Simulation summary

crystal, symmetry, functional, total (electronic + ionic) dielectric constant, experiment
cubic CaF₂, -, GGA-PBE, 8.4, "static permittivity = 6.8 (at 300 K, by the method of substitution, on single crystals)"
rhombohedral Li₂NbO₆Ta, R3, GGA-PBEsol, 40.9, -